First-principles data

orthorhombic Hf2ZrIrN [Cmcm, orthorhombic] by PET-OMat-S (machine-learned potential) -> V/N 16.6 Å³/atom
tetragonal GdPtSi [I41md, tetragonal] by DFT-PBEsol -> V/N 19.9 Å³/atom
orthorhombic InFeIr2O7 [Imma, orthorhombic] by DFT-PBEsol (remark: not the ground state) -> V/N 10.8 Å³/atom
AgAuCu2In8 [I4/mmm] by DFT-PBEsol -> V/N 21.9 Å³/atom
monoclinic V2OH4 [C2/m, monoclinic] by DFT-PBEsol -> V/N 6.8 Å³/atom
monoclinic NiPd3Pt4Sn4 [Cm, monoclinic] by PET-OMat-S (machine-learned potential) -> V/N 17.5 Å³/atom
AuCu3Al2 [I41/amd] by DFT-r2SCAN -> V/N 13.4 Å³/atom
alpha-BeO by PBEsol+D3(BJ) -> V/N 6.9 Å³/atom [observed: volume 6.90 Å³/atom (diffraction)]